First-principles data

compound & symmetry & method & result & measured \\
\hline
InSbTe$_3$ & No. 160 & r2SCAN+rVV10 & field gradient Vzz (In) 4.33 ×10²¹ V/m²; field gradient's asymmetry (In) 0.00; quadrupole coupling size (In) 80.7 MHz; highest NQR line (In) 13.5 MHz; field gradient Vzz (Sb) 0.37 ×10²¹ V/m²; field gradient's asymmetry (Sb) 0.00 & - \\
lanthanum rhodium antimonide LaRhSb & No. 62 & r²SCAN & reflectance (450 nm) 44 %; reflectance (550 nm) 42 %; reflectance (633 nm) 40 %; reflectance (650 nm) 40 % & - \\
Sr$_2$Pt$_4$As$_2$P & No. 119 & r²SCAN & elastic constant (C11) 177 GPa; elastic constant (C12) 73.6 GPa; elastic constant (C13) 87.2 GPa; elastic constant (C33) 209 GPa; elastic constant (C44) 38.7 GPa; elastic constant (C66) 3.8 GPa & - \\
dysprosium cadmium germanide Dy$_2$CdGe$_2$ & No. 127 & r²SCAN & volume 22 Å³/atom & - \\
rubidium mercury fluoride Rb$_3$Hg$_2$F$_9$ & No. 164 & r2SCAN shifted to the HSE06 gap & refractive index at long wavelengths 3.79; electronic permittivity 14.4; refractive index at 589 nm 0.44; birefringence at long wavelengths 1.197; birefringence at 589 nm 0.313; onset of direct absorption at 1 per μm 0.47 eV & - \\
praseodymium holmium sulfide PrHo$_3$S$_6$ & No. 11 & r²SCAN & mean Bader charge (Pr) 1.98 e; mean Bader charge (Ho) 1.98 e; mean Bader charge (S) -1.32 e & - \\
Nb14RhZn & Cmmm & r²SCAN & width of hyperbolic range 0.00 eV; mean interband ε2 from 800 to 2500 nm 66 & - \\
troilite (FeS) & - & r²SCAN & largest spin moment within a sphere 3.18 μB; mean spin splitting in the top 1 eV of filled states 0.030 eV; mean spin splitting in the bottom 1 eV of empty states 0.011 eV; best other order less best altermagnet 58 meV per magnetic atom & ordered moment = 3.21 μB (for Fe) \\
sodium lithium titanium bromide NaLi$_2$TiBr$_6$ & No. 1 & r2SCAN+U+rVV10 & electron mass (at 4° from [110]) 5.2 m_e; electron mass (at 9° from [1−10]) 9.2 m_e; electron mass (at 10° from the normal to the ab plane) 29 m_e & - \\
thallium yttrium scandium telluride Tl$_3$Y$_2$ScTe$_6$ & No. 12 & r2SCAN+rVV10 & nearest neighbours (Sc–Te) 2.96 Å; nearest neighbours (Y–Te) 3.07 Å; nearest neighbours (Tl–Te) 3.40 Å & - \\
CaAg2F5 & Pbcn & r²SCAN & formation energy -2.3 eV/atom & - \\
lithium platinum indium oxide Li$_3$PtIn$_3$O$_8$ & No. 166 & r2SCAN shifted to the HSE06 gap & refractive index at 589 nm (across c) 2.12; refractive index at 589 nm (along c) 1.98 & - \\
intermetallic Y$_3$Pt$_2$ & No. 148 & r²SCAN & wavelength (dip in reflectance) 400 nm; reflectance (dip in reflectance) 33 % & - \\
Pd6InGa & P4/mmm & r²SCAN & colour CIELAB (L*) 85; colour CIELAB (a*) -2; colour CIELAB (b*) 6; colour CIELAB (C*) 6 & - \\
YHfRh2 & P4/mmm & r²SCAN & volume 19 Å³/atom & - \\
ScRhInAl4 & P4/mmm & r²SCAN & unscreened plasma energy of free electrons 4.69 eV; least unscreened plasma energy over polarisations 3.65 eV; lowest plasmon 15.14 eV; sunlight absorbed by an opaque piece 46 %; daylight through a 10 nm film 22 %; width of hyperbolic range 0.00 eV & - \\